Calculated properties

[r²SCAN] CdSbS2Br [C2/m, #12]: volume = 25.3 Å³ per atom; vs measured: volume 24.56 Å³/atom (293 K, diffraction)
[r²SCAN] Fe5Pd [P-3m1, #164] (remark: not the ground state): density of states within about 0.4 eV of the Fermi level = 0.918 states/eV per atom, spin polarisation near the Fermi level = -69.10 %, largest spin moment on one atom = 2.974 μB
[MACE-MPA-0 (machine-learned potential)] B2 NiTi: shear modulus (Hill average) = 21.32 GPa, Young's modulus (Hill average) = 60.85 GPa, elastic constant C11 = 146.7 GPa, elastic constant C12 = 134.7 GPa, elastic constant C44 = 46.24 GPa, Poisson's ratio (Hill average) = 0.427; vs measured: Young's modulus 83 GPa (austenite, approximate value), C11 180 GPa (B2), C12 150 GPa (B2), C44 40 GPa (B2), Poisson's ratio 0.33 (austenite, typical value for wire); NiTi (phase not stated): shear modulus 27 GPa (parent (austenite) phase)
[PET-OMAD-S (machine-learned potential)] AuCuSn2 [P-3m1, #164]: formation energy = -0.15 eV per atom
[LDA] MgCdTe2 [P4/mmm, #123], -1.5% strain along the [001] axis, no transverse cell relaxation: density of states within about 0.2 eV of the Fermi level = 0.268 states/eV per atom, mean Fermi velocity = 4.869 10⁵ m/s, energy relative to the unstrained cell = 2.023 meV/atom, uniaxial stress, positive in tension = -1.714 GPa
[AM05+U] CuAlTi2O6 [R3, #146], biaxial ε∥ = -2.25%, (0001) plane (remark: doubtful): electron effective mass = 3.51 electron masses
[MACE-MPA-0 (machine-learned potential)] VC [P-6m2], -1% biaxial strain in the (0001) plane: volume = 9.3 Å³ per atom; vs measured: unstrained VC (Fm-3m): volume 9.14 Å³/atom (diffraction)
[GGA-PBE] GeSi3 [P3]: hole mass (harmonic mean over directions) = 0.211 m_e
[LDA] stannic bromide (SnBr4) [P21/c, #14], pressure: 6 GPa: theoretical smallest direct gap = 1.804 eV
[GGA-PBEsol] wurtzite indium(III) antimonide [P63mc, #186]: lowest optical phonon at the zone centre (negative if imaginary) = 27.68 cm⁻¹
[WC] Ti7NbC4 [R3m], +2.4% biaxial strain in the (10-10) plane: density of states within about 0.4 eV of the Fermi level = 0.577 states/eV per atom
[LDA] CaPbZr2O6 [Pmm2], at 2.5 GPa: electron effective mass = 0.88 electron masses
[GFN1-xTB (tight binding)] ZrSi5N8 [Pm, #6], in the GeSi5N8 lattice (remark: doubtful): electron effective mass = 6.71 electron masses
[GGA-PBE] Ir11Ni2Zn4C6 [Pmmm, #47]: formation energy = 0.48 eV per atom
[GGA-PBEsol] tetragonal lanthanum vanadate [I41/amd, #141], biaxial ε∥ = +2%, (100) plane: energy relative to the unstrained cell = 9.609 meV/atom, mean in-plane stress, positive in tension = 5.155 GPa
[MACE-MPA-0 (machine-learned potential)] Mg2VO4 [Fd-3m]: volume = 10.8 Å³ per atom
[GGA-PBEsol] Mg2GeSiN4 [P21, #4], biaxial ε∥ = +1%, (010) plane: volume = 11.3 Å³ per atom
[GGA-PBE] AgCuPdSn [F-43m, #216]: formation energy = -0.13 eV per atom
[MACE-MPA-0+D3(BJ) (machine-learned potential)] Hf3SiO8 [P-43m, #215], in the Hf3TiO8 lattice: shear modulus (Hill average) = 85.86 GPa, Young's modulus (Hill average) = 228.1 GPa, elastic constant C11 = 376.2 GPa, elastic constant C12 = 144.6 GPa, elastic constant C44 = 70.17 GPa, Poisson's ratio (Hill average) = 0.329
[SCAN] Ca6SnSiN2 [Fm-3m, #225]: formation energy = -0.85 eV per atom
[GW (G₀W₀@PBE)] tetragonal barium titanium oxide [P4mm, #99]: theoretical smallest direct gap = 3.843 eV; vs measured: smallest direct gap 3.13 eV (tetragonal, single crystal, 298 K, from k^2 extrapolation, optical absorption edge)
[GGA-PBEsol] Heusler MnRu2Si, biaxial ε∥ = -1.5%, (001) plane: density = 9.618 g/cm³, mean distance to the nearest neighbour = 2.520 Å, shortest distance from Si to its first shell of neighbours = 2.520 Å, longest distance from Si to its first shell of neighbours = 2.520 Å, strain normal to the (001) plane = 1.542 %
[r²SCAN] In2GaAs3 [P3m1], on the lattice of In2GaP3: theoretical smallest direct gap = 0.592 eV
[LDA] WMoO6 [P4mm, #99] (remark: doubtful: it includes the strain energy of another functional's geometry): formation energy = -2.32 eV per atom